Formula & Space group & System & Theory & Calculated lowest direct band-gap energy E_dir [eV] & measured \\
\hline
rhombohedral LiNbO₃ & R3c, no. 161 & (112̄0) slab, 10.4 Å film & HSE06@PBE & 5.038 & bulk LiNbO3 (R3c): smallest direct gap = 3.9 eV (single crystal, 298 K, direct transition) \\
epsilon-MoO₃ & - & 2D sheet, 1 layer & HSEsol & 3.838 & MoO3 (orthorhombic alpha-MoO3, Pnma): smallest direct gap = 3.2 eV (nanostructure, diffuse reflectance spectroscopy) \\
6H-ZnS & P63mc & (10-10) surface, 7.8 Å film & HSE06@PBE & 1.990 & bulk ZnS (6H, P63mc): band gap = 3.84 eV \\
CaCl2 & R-3m & sheet, 5 layers & HSE06@PBE & 7.027 & bulk CaCl2 (Pnnm): band gap = 10.5 eV (single crystal, XPS and quantum yield) \\
Sc₂Ge₂S₅ & P3̄m1, no. 164 & 2D sheet, 2 layers & DFT (LDA) & 0.907 & - \\
PbC2O4 & P-1 & sheet, 2 layers & DFT (LDA) & 2.776 & - \\
Ga3Al3As2PSb3 & P31m & (10-10) surface, 12.5 Å film & HSE06@PBE & 1.663 & - \\
w-BN & P6₃mc, no. 186 & (112̄0) slab, 7.6 Å film & HSE03 & 5.409 & BN (hexagonal layered, P63/mmc): smallest direct gap = 6.36 eV (film, 300 K, photocurrent excitation spectroscopy) \\